Relaxed structures from a DFT study of Sn on S's site in MoS2 (R3m)

They can include metastable forms and reference structures, such as a clean host or a free molecule. Learned potentials proposed many of the starting structures, and made any amorphous part.

A periodic cell (Mo16S31Sn), relaxed in HSE06:
48
Lattice="6.3508 -3.6667 -6.1949 0 7.3333 -6.1949 6.3508 3.6667 6.1949" pbc="T T T"
S 6.348 3.672 -7.753
S 6.352 -1.832 -7.729
S 1.59 6.423 -7.731
S 11.112 6.422 -7.731
Mo 6.356 1.822 -6.278
Mo 4.741 4.582 -6.256
Mo 7.956 4.575 -6.26
Mo 3.195 1.843 -6.213
Mo 6.355 7.315 -6.189
Mo 9.522 7.33 -6.197
S 6.35 -1.829 -4.668
S 4.787 0.955 -4.686
S 7.924 0.961 -4.679
S 3.195 3.662 -4.677
S 9.51 3.659 -4.674
S 1.589 6.409 -4.67
S 4.776 6.382 -4.669
S 7.927 6.379 -4.667
S 11.113 6.41 -4.669
Sn 6.398 3.671 -3.989
S 4.763 -0.903 -1.56
S 7.938 -0.901 -1.555
S 1.602 4.572 -1.576
S 11.106 4.568 -1.578
S 3.192 7.321 -1.571
S 6.349 7.338 -1.555
S 9.514 7.334 -1.579
S 3.167 1.831 -1.537
S 6.351 1.819 -1.524
S 9.533 1.826 -1.538
S 4.746 4.582 -1.538
S 7.947 4.578 -1.541
Mo 0.001 -0.001 -0.002
Mo 3.181 -0.001 -0.002
Mo 4.763 2.75 -0.006
Mo 7.94 2.748 -0.009
Mo 1.588 2.757 -0.004
Mo 11.115 2.755 -0.007
Mo 3.172 5.507 -0.011
Mo 6.35 5.499 -0.021
Mo 4.764 8.244 -0.016
Mo 7.939 8.242 -0.018
S 3.176 1.838 1.532
S 6.353 1.83 1.53
S 9.525 1.837 1.531
S 4.765 4.59 1.523
S 7.947 4.593 1.514
S 6.352 7.328 1.52

A periodic cell (Mo16S31Sn), relaxed in DD-RSH-CAM:
48
Lattice="6.3508 -3.6667 -6.1949 0 7.3333 -6.1949 6.3508 3.6667 6.1949" pbc="T T T"
S 6.349 3.673 -7.754
S 6.352 -1.832 -7.728
S 1.59 6.423 -7.731
S 11.111 6.422 -7.729
Mo 6.359 1.821 -6.281
Mo 4.741 4.585 -6.258
Mo 7.955 4.576 -6.261
Mo 4.764 -0.911 -6.201
Mo 3.197 1.842 -6.212
Mo 9.521 1.839 -6.206
Mo 6.354 7.314 -6.188
Mo 9.522 7.331 -6.196
S 6.351 -1.829 -4.669
S 4.789 0.957 -4.687
S 7.924 0.961 -4.679
S 3.196 3.662 -4.678
S 9.508 3.659 -4.675
S 1.589 6.408 -4.671
S 4.775 6.382 -4.669
S 7.926 6.378 -4.668
S 11.113 6.409 -4.669
Sn 6.391 3.663 -3.982
S 4.763 -0.901 -1.561
S 7.938 -0.901 -1.555
S 1.603 4.57 -1.577
S 11.107 4.568 -1.579
S 3.191 7.321 -1.571
S 6.349 7.339 -1.555
S 9.514 7.334 -1.579
S 3.167 1.831 -1.536
S 6.351 1.82 -1.522
S 9.534 1.826 -1.537
S 4.746 4.582 -1.538
S 7.947 4.578 -1.54
Mo 0.001 -0.001 -0.002
Mo 3.181 0 -0.002
Mo 7.941 2.748 -0.008
Mo 1.589 2.757 -0.004
Mo 4.763 2.75 -0.006
Mo 6.35 5.5 -0.021
Mo 4.764 8.243 -0.016
Mo 7.94 8.242 -0.019
S 3.175 1.838 1.532
S 6.353 1.83 1.53
S 9.526 1.837 1.531
S 4.765 4.591 1.522
S 7.947 4.594 1.514
S 6.352 7.328 1.519
